Calculated properties

orthorhombic Ni₅Ge (space group Cmme), (110) surface, 8.1 Å film; HSE06 hybrid DFT; N(E) within ~0.2 eV of EF 0.264 states/eV per atom; near-EF spin polarization -0.28 %; maximum site-projected spin moment 0.961 Bohr magnetons
orthorhombic Sc₅In₂AlN₈ (space group C222), neutral Va_Sc (site 1 of 4), 48-atom cell; DFT-LDA (remark: doubtful); total spin magnetic moment of the cell 0.000 Bohr magnetons; maximum site-projected spin moment 0.000 Bohr magnetons
monoclinic MgCu₂Zn₆ (space group C2/m); HSE06 hybrid DFT (remark: doubtful: it includes the strain energy of another functional's geometry); formation energy per atom -0.02 eV per atom
orthorhombic CoPd (space group Pmma); GGA-PBEsol (remark: doubtful); net magnetic moment μ 1.11 μ_B/atom [lab value: CoPd (phase not stated): saturation moment per atom = 1.16 μB]
monoclinic Ca₃Cu₂Al₇ (space group C2/m); r2SCAN meta-GGA; unit-cell parameter a 9.625 Å; cell parameter along the b axis 5.553 Å; length of lattice vector c 9.133 Å; ρ_calc 3.169 g/cm^3; average distance from each atom to its closest neighbor 2.724 Å; conventional unit-cell parameter β 110.5 degrees
Sc4ZrRh5 (space group P4/mmm); r2SCAN+D3(BJ); mean atomic volume 16.5 A^3/atom
trigonal CoSb₂O₆ (space group P-31m), neutral Co_Sb, 27-atom cell; r2SCAN meta-GGA (remark: not the ground state); average outward breathing displacement of the defect's nearest neighbours -0.081 Å; largest host-atom relaxation distance 0.107 Å
Ge13Si (space group R3); r2SCAN meta-GGA; unit-cell parameter a 10.58 Å; length of lattice vector c 9.796 Å
hexagonal CaO (space group P6₃/mmc), (10-11) surface, 8.3 Å film; SCAN; CBM depth below vacuum 2.81 eV [lab value: CaO (Fm-3m): electron affinity = 1 eV]
monoclinic ordered Mg₀.₂₅Zn₀.₇₅O (space group Cc), Cu_Zn (site 3 of 3), 1 in 12; GGA-PBEsol; total spin magnetic moment of the cell 1 Bohr magnetons; maximum site-projected spin moment 0.571 Bohr magnetons
tetragonal Ag₂AuSn (space group P4/mmm); GGA-PBEsol; N(E) within ~0.4 eV of EF 0.308 states/eV per atom
NbGaF6 (space group Fm-3m), (001) surface, 9.0 Å film; GGA-PBEsol; CBM depth below vacuum 4.06 eV
Pd9CuSn2 (space group P4/mmm), In substituting for Pd (site 1 of 4), 1 in 18; r2SCAN meta-GGA; N(E) within ~0.4 eV of EF 0.582 states/eV per atom
CrCo₂Ge Heusler alloy; GGA-PBEsol; net magnetic moment μ 1.00 μ_B/atom
NiAs-type NbS (space group P63/mmc), (10-10) surface, 14.1 Å film; HSE06 hybrid DFT; work function φ 4.10 eV
BaSrZn4AlSn3 (space group I212121); r2SCAN meta-GGA (remark: doubtful); N(E) within ~0.4 eV of EF 0.224 states/eV per atom
tetragonal ordered CaSe₀.₈Te₀.₂ (space group I4/m), neutral Seᵢ, 30-atom cell, from the pure elements; r2SCAN+rVV10; formation energy 1.74 eV
orthorhombic NiSO₄ (space group Cmcm); r2SCAN meta-GGA (remark: not the ground state); unit-cell parameter a 5.164 Å; cell parameter along the b axis 7.850 Å; length of lattice vector c 6.294 Å [lab value: a = 5.155, b = 7.842, c = 6.338 Å (diffraction, on the paper's own axes)]
triclinic Co₂PtCu₄ (space group P1); GGA-PBEsol; average distance from Co to its 12 nearest neighbors 2.541 Å
Mn₃Fe, slab cut parallel to the (0001) plane, about 12 Å thick ({0001} on the underlying hexagonal axes); HISS; theoretical energy gap 0.00 eV
orthorhombic Ga₃AsSb₂ (space group Pmm2), neutral Liᵢ, 24-atom cell, from the pure elements; PET-OMat-S (machine-learned potential); formation energy -0.41 eV
tetragonal Ir₂RhGa₄ (space group I4/mmm), neutral Rh_Ir, 28-atom cell, from the pure elements; GGA-PBEsol; formation energy -0.58 eV
rhombohedral TiNb₃C₂N₂ (space group R3m); DFT-LDA; N(E) within ~0.4 eV of EF 0.331 states/eV per atom
HfZrInAl (space group P4mm), neutral Hf interstitial, 32-atom cell; BEEF-vdW; N(E) within ~0.4 eV of EF 0.690 states/eV per atom